Computed values

Within r²SCAN, La2AlSi (Pmc21) is found to have a cell volume per atom of 28 Å^3/atom.
Within r²SCAN, Mg₂CdZnO₄ (P4̄m2, tetragonal) is found to have a cell volume per atom of 13 Å^3/atom.
Within SevenNet-l3i5 (machine-learned potential), BaCoIrCu (Cm) is found to have a cell volume per atom of 21 Å^3/atom.
ordered MgSe₀.₅Te₀.₅ (R3̄m, rhombohedral) was studied in WC, where its cell volume per atom equals 24 Å^3/atom.
LiMgBO3 (P-1) was studied in GGA-PBEsol, where its cell volume per atom equals 10 Å^3/atom.
Within r2SCAN+D3(BJ)-ATM, Ta₂RhAu₃ (Pm, monoclinic) is found to have a cell volume per atom of 17 Å^3/atom.
ordered AlP₀.₅As₀.₅ (P4̄m2, tetragonal) was studied in MS1, where its cell volume per atom equals 22 Å^3/atom.
Within r²SCAN, Cu2CdSnSe2Te2 (Fmm2) is found to have a cell volume per atom of 27 Å^3/atom.
Mo₂SnC (P6̄m2, hexagonal) was studied in r²SCAN, where its cell volume per atom equals 14 Å^3/atom.
Na2MgHgF6 (R3) (-1% uniaxial strain along [1-100]) was studied in PET-MAD-S 1.6 (machine-learned potential), where its cell volume per atom equals 13 Å^3/atom.
Within PET-OMAD-S (machine-learned potential), Sc₂InAl₂N₅ (R3̄m, rhombohedral) (P = 8 GPa) is found to have a cell volume per atom of 10 Å^3/atom.
Sc3BiSbTe (C2/c) was studied in DFT-LDA, where its cell volume per atom equals 24 Å^3/atom.
Within GFN1-xTB (tight binding), SiGe₄C (P3m1, trigonal) (P = 6 GPa) is found to have a cell volume per atom of 19 Å^3/atom.
Within r²SCAN, NaGeP (P3m1, trigonal) is found to have a cell volume per atom of 22 Å^3/atom.
CsMgAuS₂ (Cmme, orthorhombic) was studied in r2SCAN+SOC, where its cell volume per atom equals 27 Å^3/atom.
SnSi3 (Cm) was studied in PET-OMAD-S (machine-learned potential), where its cell volume per atom equals 23 Å^3/atom.
Within GGA-PBEsol, TlAlPAs (Cc) is found to have a cell volume per atom of 25 Å^3/atom.
AuCuIn₂Te₄ (I4̄2m, tetragonal) was studied in B3LYP, where its cell volume per atom equals 34 Å^3/atom.
When Ru (P63/mmc) is measured, the volume is 13.57 Å³/atom (diffraction). Ru (Pm-3n) was studied in GGA-PBEsol, where its cell volume per atom equals 14 Å^3/atom.
Within r2SCAN+rVV10, CaGe₃S₄ (Pm, monoclinic) (-1.2% biaxial strain parallel to (010)) (remark: doubtful: this method may have relaxed the cell to another structure than the given one) is found to have a cell volume per atom of 20 Å^3/atom.
Within HISS, HgAl4As4S (R3m) is found to have a cell volume per atom of 23 Å^3/atom.
As measured, unstrained HgTe (F-43m) has a volume of 34.01 Å³/atom (diffraction). HgTe (P42/mnm) (+1.5% biaxial strain in the (001) plane) was studied in optPBE-vdW, where its cell volume per atom equals 40 Å^3/atom.
Within rMS-RPBEl, RhAuCuZn (Pmmm, orthorhombic) is found to have a cell volume per atom of 14 Å^3/atom.
Within GGA-PBEsol, Zr₂CdC (P6₃/mmc, hexagonal) is found to have a cell volume per atom of 18 Å^3/atom.
Within GGA-PBEsol, SnGeSi2O8 (Immm) is found to have a cell volume per atom of 9 Å^3/atom.
ZnBiI (Cmcm, orthorhombic) (under uniaxial strain of -1.6% in the [001] direction) was studied in r2SCAN+D3(BJ), where its cell volume per atom equals 36 Å^3/atom.
Experiment gives Ag3Sb (Pmmn) a volume of 19.03 Å³/atom (diffraction). Ag3Sb (Pmmn) was studied in MACE-MPA-0 (machine-learned potential), where its cell volume per atom equals 20 Å^3/atom.
Y₃AgAl₃Ge₂ (P6̄2m, hexagonal) was studied in HSE03, where its cell volume per atom equals 20 Å^3/atom.
LaAlSe₂ (P2₁/m, monoclinic) was studied in DFT-LDA, where its cell volume per atom equals 23 Å^3/atom.
Within r2SCAN+rVV10, Cr₃N₂ (R3̄m, rhombohedral) is found to have a cell volume per atom of 9 Å^3/atom.
Experiment gives MoB2 (P6/mmm) at ambient pressure a volume of 8.36 Å³/atom (diffraction). Within GGA-PBEsol, beta-MoB₂ (P = 5 GPa) is found to have a cell volume per atom of 9 Å^3/atom.
LaSeCl (Pmmn, orthorhombic) was studied in rVV10, where its cell volume per atom equals 30 Å^3/atom.